With r²SCAN, we obtain for a (001) slab of HfVSe4 in P21/c, no. 14 (slab thickness = 6.0 Å) (remark: doubtful: it includes the strain energy of another functional's geometry) a surface energy per unit area of 0.6 J/m².
Experimentally, Co (P63/mmc) has an ordered moment of 1.71 μB (powder, for Co). With PBE, we obtain for hcp Co in P63/mmc, no. 194 a density of states within about 0.2 eV of the Fermi energy of 0.856 states/eV per atom, a spin polarization near the Fermi level of -63.62 % and a highest spin moment of any atom of 1.593 μB.
With HSE06, we obtain for a (010) slab of Cd3ZnSSe3 in Cm, no. 8 (slab thickness = 10.4 Å) an electron affinity χ of 3.8 eV.
With PBE, we obtain for a neutral missing Ni atom in PdNiSi2 in P21/m, no. 11 (32-atom supercell) an average outward relaxation of the first-neighbor shell around the defect of -0.097 Å and a maximum atomic displacement in the host lattice of 0.215 Å.
Calculations on I substituting for Te in 1T-TiTe2 in P-3m1 (1 in 18) with LDA yield a density of states within about 0.4 eV of the Fermi energy of 0.524 states/eV per atom.
With PBE+D3(BJ), we obtain for CuSnO2 in P4mm, no. 99 a V/N of 15 Å^3/atom.
Calculations on a Si atom occupying an As lattice site in SrAuAs in Cmcm, no. 63 (ε_biaxial = +3%, strain plane (10-10) in the ordered-cell basis, doping level 1/8) with PBEsol+D3(BJ) (remark: doubtful: it includes the strain energy of another functional's geometry) yield a ΔE_sub of 0.4 eV.
With RPBE, we obtain for a neutral H interstitial defect in TiSi in Cmmm, no. 65 (32-atom supercell) a density of states within about 0.4 eV of the Fermi energy of 0.584 states/eV per atom.
With HSE06, we obtain for a neutral O interstitial defect in GeSi11 in Pmm2, no. 25 (24-atom supercell) a computed largest gap near EF of 1.277 eV and a computed energy of the lowest unoccupied state relative to the highest occupied state of 1.277 eV.
With HSE06, we obtain for ScAlN2 in P4/mmm a computed smallest direct gap of 1.765 eV.
With PBEsol+D3, we obtain for a nanosheet of In3Se2S in Cm, no. 8 (N = 2 layers) an effective mass of electrons of 0.17 m₀.
With PBE0@PBE, we obtain for a (110) slab of cubic Rb2Se (slab thickness = 5.7 Å) an electron affinity χ of 1.1 eV.
Calculations on a neutral missing Se atom in a sheet of WSeTe (pure-element reservoirs, 36-atom supercell) with PET-MAD-S 1.6 (machine-learned potential) yield a formation energy E_f of 3.1 eV.
Calculations on Y2LuScO6 in P3m1 with PBE yield a lattice constant a of 3.584 Å and a c lattice constant of 11.58 Å.
With HSE06@PBE, we obtain for NaLiSiH6 in F-43m a computed VBM–CBM gap of 2.6 eV.
Calculations on GaAlO3 in R32, no. 155 with r²SCAN yield a ΔHf of -2.7 eV per atom.
Calculations on a Cl atom occupying a Te lattice site (3-fold site) in PtPdTe2S2 in Pm, no. 6 (1-in-8 replacement) with PBE+D3(BJ) yield a lattice constant a of 4.733 Å, a lattice constant b of 3.801 Å, a c lattice constant of 6.659 Å, a mean dopant–neighbour distance over the 3 closest atoms of 2.532 Å and a relative change in volume per atom of -0.181 %.
Calculations on a (100) slab of MnP-type CrP in Pnma, no. 62 (slab thickness = 10.6 Å) with optB88-vdW (remark: doubtful) yield a work function φ of 5.0 eV.
With PBEsol, we obtain for a (110) slab of Sr2InPO6 in Fm-3m, no. 225 (slab thickness = 5.4 Å) an electron affinity χ of 2.7 eV.
Calculations on neutral interstitial Li in body-centered cubic Li (32-atom supercell) with WC yield a density of states within about 0.4 eV of the Fermi energy of 0.467 states/eV per atom.
With LDA, we obtain for a nanosheet of W2MoS5Se in Cm, no. 8 (N = 2 layers) a computed VBM–CBM gap of 1.2 eV.
With HSE06@PBE, we obtain for a nanosheet of ordered SnS0.5Se1.5 in Pm, no. 6 (1L nanosheet) a computed VBM–CBM gap of 1.4 eV.
Calculations on a (11-20) slab of MnZnOTe in P3m1, no. 156 (slab thickness = 7.8 Å) with PBE yield a magnetization M of 1.2 Bohr magnetons per atom.
Calculations on ScTiCN in R3m with PBE yield a V/N of 11 Å^3/atom.